DFT results

ScYAl$_{2}$O$_{6}$ [P4/mmm, tetragonal], at 20 gigapascals
functional: WC
electron effective mass m*: 0.59 m₀

alpha-copper indium selenide
functional: WC
calculated energy gap: 0.00 eV
lab value: band gap 1.03 eV

ordered In$_{0.5}$Ga$_{0.5}$N [P$\bar{4}$m2, tetragonal], ε_[100] = +2%, uniaxial
functional: PBE
calculated minimum direct band gap: 0.160 eV
lab value: In0.5Ga0.5N (alloy, wurtzite, P63mc): band gap 1.75 eV (film, 295 K, optical absorption)

Ac$_{2}$ZnSn [Fm$\bar{3}$m, cubic], biaxially strained by +0.5% in the (001) plane
functional: MACE-MPA-0 (machine-learned potential)
remark: without LO-TO splitting
highest phonon wavenumber at q = 0 (without LO–TO splitting): 101 cm-1

Gd$_{2}$Rh$_{3}$Ga$_{9}$ [Cmcm, orthorhombic]
functional: PBE+U
average volume per atom: 17.1 Å³/atom

B20 cobalt monogermanide [P2$_{1}$3, cubic], at 8 gigapascals
functional: LDA
average volume per atom: 11.3 Å³/atom

GaAl$_{3}$NSb$_{3}$ [Cm, monoclinic]
functional: PBEsol
average volume per atom: 23.2 Å³/atom

BaSrHfSnO$_{6}$ [P4/n, tetragonal]
functional: PBEsol
calculated energy gap: 4.04 eV

WSSe [P$\bar{6}$m2, hexagonal], ordered P$\bar{6}$m2 structure with 7% unlike-atom pairs
functional: LDA
remark: doubtful: it includes the strain energy of another functional's geometry
formation energy from the elements: -0.81 eV atom⁻¹

B2 AuZn [Pm$\bar{3}$m, cubic]
functional: vdW-DF-cx
average volume per atom: 15.1 Å³/atom
lab value: volume 16.23 Å³/atom (diffraction)

TiWC [P3m1, trigonal]
functional: PBEsol
second-order elastic constant C$_{13}$: 134.2 GPa
second-order elastic constant C$_{33}$: 485.4 GPa
second-order elastic constant C$_{44}$: 103.1 GPa
Poisson's ratio from the Hill-averaged bulk and shear moduli: 0.291
v$_{L}$ (polycrystal): 6.216 km s⁻¹
transverse sound velocity v$_{t}$ of the polycrystalline aggregate: 3.377 km s⁻¹

Cu2WS4 [P-42m], +3% biaxial strain in the (001) plane, other dimensions held
functional: PBE+D3(BJ)
strain energy per atom: 14.53 meV per atom
⟨σ$_{∥}$⟩ (tension positive): 3.451 GPa

NiAs-type chromium(II) telluride
functional: PET-OMat-S (machine-learned potential)
lowest ω$_{opt}$(Γ) (< 0 if imaginary): 103.8 cm-1

BiAs6 [C2/m]
functional: LDA
average volume per atom: 21.1 Å³/atom

CaPbSn$_{2}$O$_{6}$ [I$\bar{4}$2m, tetragonal]
functional: MACE-MPA-0 (machine-learned potential)
lowest ω$_{opt}$(Γ) (< 0 if imaginary): -135.0 cm-1

Ba2SrO3 [P-3m1], at 1 GPa
functional: SevenNet-l3i5 (machine-learned potential)
average volume per atom: 20.3 Å³/atom